Simulation summary

Sc<sub>2</sub>NBr (P6<sub>3</sub>/mmc, #194) was studied in DFT (r2SCAN), where its magnetic moment per atom equals 0.00 Bohr magnetons per atom. Within DFT (r2SCAN), aluminium orthoborate (P2<sub>1</sub>3, #198) is found to have a magnetic moment per atom of 0.00 Bohr magnetons per atom. T′-lanthanum copper oxide was studied in DFT (r2SCAN), where its magnetic moment per atom equals 0.00 Bohr magnetons per atom. Within DFT (r2SCAN), Mn5Co2Al3 (P4/mmm) is found to have a magnetic moment per atom of 0.00 Bohr magnetons per atom. Within DFT (r2SCAN), Ni<sub>5</sub>Ta<sub>3</sub>Si (P6<sub>3</sub>/mcm, #193) is found to have a magnetic moment per atom of 0.37 Bohr magnetons per atom. Within r2SCAN+U, LiNbO3-type FeGaO3 (R3c) is found to have a magnetic moment per atom of 0.00 Bohr magnetons per atom. In the lab, FeGaO3 (orthorhombic Pc2_1n, Pna21) shows a saturation moment per atom of 0.09 μB (ceramic, 5 K, vibrating sample magnetometry). Within DFT (r2SCAN), full-Heusler FeCo<sub>2</sub>Si is found to have a magnetic moment per atom of 1.50 Bohr magnetons per atom. In experiments on FeCo2Si (Fm-3m), the saturation moment per atom is 1.5 μB (L2_1, ordered bulk samples). trimanganese tetroxide (I4<sub>1</sub>/amd, #141) was studied in r2SCAN+U, where its magnetic moment per atom equals 0.00 Bohr magnetons per atom. Experimentally, it has a saturation moment per atom of 0.264 μB (body-centred tetragonal, 0 K). Within DFT (r2SCAN), TcSrO<sub>3</sub> (Pm-3m, #221) is found to have a magnetic moment per atom of 0.00 Bohr magnetons per atom. Within DFT (PBE), Heusler MnNi<sub>2</sub>Sb (Fm-3m, #225) is found to have a magnetic moment per atom of 1.00 Bohr magnetons per atom. When MnNi2Sb (Fm-3m) is measured, the saturation moment per atom is 0.825 μB. Within r2SCAN+U, CuMnCl4 (I-4m2) (remark: the magnetic order is undecided) is found to have a magnetic moment per atom of 0.67 Bohr magnetons per atom. Within DFT (r2SCAN), TlRu<sub>2</sub>Mn<sub>4</sub>Te<sub>2</sub> (P4/nmm, #129) is found to have a magnetic moment per atom of 0.00 Bohr magnetons per atom. Within DFT (r2SCAN), ZnSr<sub>2</sub>O<sub>3</sub> (P4<sub>2</sub>/mcm, #132) is found to have a magnetic moment per atom of 0.00 Bohr magnetons per atom. VMn (Pm-3m) was studied in DFT (r2SCAN), where its magnetic moment per atom equals 0.10 Bohr magnetons per atom. Mn2CoAl (Fm-3m) was studied in DFT (r2SCAN), where its magnetic moment per atom equals 2.07 Bohr magnetons per atom. In experiments on Mn2CoAl (inverse Heusler, F-43m), the saturation moment per atom is 0.5 μB. Within DFT (r2SCAN), Ni<sub>3</sub>CuO<sub>4</sub> (P4/nmm, #129) is found to have a magnetic moment per atom of 0.00 Bohr magnetons per atom.